{"compound": "rhombohedral CsKO3Sn2", "space_group": "R-3m", "method": "HSE06 hybrid DFT", "formation energy from the elements [eV per atom]": -1.4}
{"compound": "rhombohedral Ba2O6WZn", "space_group": "R-3m", "method": "r²SCAN+rVV10", "mean atomic volume [Å³ per atom]": 14, "experiment": "Ba2O6WZn (Fm-3m): volume 13.37 Å³/atom (diffraction)"}
{"compound": "cubic Pd3S4Th", "space_group": "Pm-3n", "system": "(211) slab", "method": "RPBE", "DFT (RPBE) adsorption energy for O* [eV]": 0.12, "RPBE adsorption energy of CO [eV]": -0.81, "RPBE ΔΔE_ads (O − CO) [eV]": 0.93}
{"compound": "trigonal O6SrTa2", "space_group": "P-31m", "method": "HSE06 hybrid DFT", "theoretical electronic band gap [eV]": 6.1, "experiment": "O6SrTa2 (Pnma): band gap 4.4 eV (powder, diffuse-reflection absorption spectroscopy)"}